Calculated properties

[mTASK] Pb₂Te₃ (C2/c): calculated minimum direct band gap = 1.208 eV
[DD-r2SCANH] Na₂LiGaF₆ (Fm3̄m): calculated minimum direct band gap = 12.24 eV
[AK13] CS2 (Pa-3), -0.8% biaxial strain in the (001) plane: calculated minimum direct band gap = 3.858 eV
[DFT-HSE06] B-tantala, uniaxially strained by +0.75% along [100]: calculated minimum direct band gap = 4.803 eV, strain energy per atom = 0.520 meV/atom, uniaxial tensile stress (negative in compression) = 2.043 GPa; vs expt.: unstrained Ta2O5 (Amm2): band gap 4.0 eV (powder, diffuse reflectance)
[DSH] NaH2I (P21/m): calculated minimum direct band gap = 7.234 eV
[HSE06+D3] C₁₆H₁₂N₈Se₂ (P1̄), at 3 GPa: calculated minimum direct band gap = 2.745 eV
[DFT-HSE06] SrMg₄O₅ (C2/m), (001) plane strained biaxially by +3%: calculated minimum direct band gap = 4.996 eV
[DFT (LDA)] GaAsO₃ (R3m): calculated minimum direct band gap = 3.749 eV
[DFT (LDA)] carbon ditelluride (Pbcn), (001) plane strained biaxially by +1.6%: calculated minimum direct band gap = 1.182 eV
[rVV10] C₁₂H₁₀Br₂ZnN₂O₄ (P1̄), with the lattice vectors of C₁₂H₁₀Cl₂ZnN₂O₄: calculated minimum direct band gap = 1.882 eV
[DFT-HSE06] Au₂ScInS₄ (P222₁), with the lattice vectors of Ag₂ScInS₄: calculated minimum direct band gap = 2.215 eV
[DFT-HSE06] Mg3ZnIn2P2N8 (P1): calculated minimum direct band gap = 3.170 eV
[DFT-PBEsol] MgZnO2 (R-3m): calculated minimum direct band gap = 2.880 eV; vs expt.: MgZnO2 (alloy, P63mc): band gap 4.5 eV (film)
[HSE06+D3(BJ)] MeCN (P2₁/c), at 1.5 GPa: calculated minimum direct band gap = 8.107 eV
[DFT-HSE06] CuInGeS₄ (I4̄): calculated minimum direct band gap = 2.548 eV
[HSE06+D3] C₁₀H₂₂Cl₄Se₂Sn (C2/c), at 1 GPa: calculated minimum direct band gap = 3.998 eV
[DFT-PBEsol] KCa₂BiO₅ (Immm) (remark: doubtful: two programs disagree under PBEsol): calculated minimum direct band gap = 1.329 eV
[DFT (LDA)] Ba₂CaTe₃ (P3̄m1): calculated minimum direct band gap = 1.970 eV
[DFT-HSE06] silver(I) selenide (Pn3̄m): calculated minimum direct band gap = 2.419 eV, Voigt–Reuss–Hill shear modulus = 1.16 GPa, Hill-averaged Young's modulus = 3.44 GPa, C11 = 36.93 GPa, C12 = 35.32 GPa, C44 = 1.48 GPa; vs expt.: Ag2Se (P212121): band gap 0.08 eV (293 K)
[DD-r2SCANH] MgPb2Zn3Te6 (Pmm2), on the lattice of MgCd2Zn3Te6: calculated minimum direct band gap = 1.582 eV
[Hartree-Fock] C₅H₉I₄Hg₂NO₂ (P1): calculated minimum direct band gap = 9.937 eV
[HSE06+D3(BJ)] C₄H₁₂Sn (Pnma): calculated minimum direct band gap = 6.225 eV
[HSE12s] C₂H₆Zn (P2₁/c), at 6 GPa: calculated minimum direct band gap = 5.698 eV, mh* (harmonic average over directions) = 1.420 m0
[GLLB-SC] B6NP4As (P3m1), at 5 GPa: calculated minimum direct band gap = 0.636 eV
[SCAN+rVV10] strontium indate (R3̄m): calculated minimum direct band gap = 1.255 eV; vs expt.: SrIn2O4 (tunnel structure, Pnma): band gap 3.6 eV
[SCAN0] CuAgCrO₄ (I4̄): calculated minimum direct band gap = 2.319 eV
[HSE06+D3(BJ)] P₄SeO₇ (P1̄), at 8 GPa: calculated minimum direct band gap = 3.886 eV
[r2SCAN50] C₁₀H₁₀Ru (Pnma), +1.5% [100]/[001] shear strain: calculated minimum direct band gap = 8.440 eV
[DFT-HSE06] Fr₃CuAg₂Bi₂ (C2/m): calculated minimum direct band gap = 1.715 eV, mh* (harmonic average over directions) = 0.577 m0
[DFT-r2SCAN] InSe (Pnnm) (remark: doubtful: it relaxed to a cell whose proportions differ from the given one's by over 8%): calculated minimum direct band gap = 1.679 eV; vs expt.: InSe (hexagonal layered): smallest direct gap 1.4 eV
[r2SCAN+D3(BJ)] MgSiO3 post-perovskite (Cmcm), +1.2% uniaxial strain along [100]: calculated minimum direct band gap = 5.979 eV; vs expt.: unstrained MgSiO3 (enstatite, Pbca): band gap 8.8 eV (300 K, normal-incidence specular reflectance)
[GW (G0W0@HSE06)] ordered Mg₀.₅Zn₀.₅Se₀.₂₅Te₀.₇₅ (P4̄m2): calculated minimum direct band gap = 3.138 eV, median energy of optical excitations = 6.378 eV